Computed values

r2SCAN+rVV10 predicts that Zr2Mn4ZnN2 (space group I4mm) has a volume of 13.3 Å3/atom.
r2SCAN gives GdRhF<sub>6</sub> (space group No. 148) a volume of 14.9 Å3/atom.
r2SCAN+U predicts that Li<sub>2</sub>MnF<sub>5</sub> (space group No. 15) has a volume of 10.5 Å3/atom. In the lab, Li2MnF5 (C2/c) shows a volume of 10.62 Å³/atom (diffraction).
r2SCAN gives Cs<sub>2</sub>KCoF<sub>6</sub> (space group No. 225) a volume of 17.5 Å3/atom.
HSE06 gives rhombohedral Ba<sub>2</sub>BiSbO<sub>6</sub> a volume of 15.6 Å3/atom. In experiments on it, the volume is 15.66 Å³/atom (diffraction).
r2SCAN predicts that ordered K<sub>2</sub>Mg<sub>0.5</sub>Zn<sub>0.5</sub>Sn (space group No. 51) has a volume of 35.2 Å3/atom.
r2SCAN+U gives Ba4Fe4O9 (space group P2/m) a volume of 15.6 Å3/atom.
r2SCAN gives SrAs2S4 (space group P1) a volume of 27.4 Å3/atom.
r2SCAN+U predicts that MnPa<sub>2</sub>O<sub>6</sub> (space group No. 139) has a volume of 12.6 Å3/atom.
r2SCAN predicts that ordered Ba<sub>1.5</sub>Sr<sub>0.5</sub>SnO<sub>4</sub> (space group No. 38) has a volume of 16.1 Å3/atom.
r2SCAN+rVV10 gives PbCeCl<sub>6</sub> (space group No. 163) a volume of 30.0 Å3/atom.
PBE gives W12P7 (space group P-6) a volume of 14.6 Å3/atom.